First-principles data

Formula, Space group, Method, Remark, Result, lab value
KCl (potassium chloride), -, "PET-OMat, harmonic, on a structure that the potential relaxed and DFT didn't", without LO-TO splitting, top optical phonon 125 cm⁻¹, highest zone-centre phonon = 145.4 cm⁻¹
AlB2-type HfB₂, "P6/mmm, no. 191", LDA, -, lattice constant a 3.103 Å; lattice constant c 3.421 Å, "a = 3.14, c = 3.48 Å (powder)"
cubic EuOs₄Sb₁₂ (europium osmium antimonide), "Im3̄, no. 204", PBEsol, -, longitudinal speed of sound 4.24 km/s; transverse speed of sound 2.26 km/s; Debye temperature 259 K, "Debye temperature = 304 K (filled skutterudite, single crystal, calorimetric, with separate Einstein mode)"
zinc-blende BeTe, -, revPBE, -, isotropic shear modulus 39.4 GPa; isotropic Young's modulus 94.7 GPa; isotropic Poisson's ratio 0.203; elastic constant C11 92.6 GPa; elastic constant C12 33.6 GPa; elastic constant C13 33.6 GPa, "BeTe (F-43m): C11 = 89 GPa (film, Raman frequencies of folded acoustic phonons)"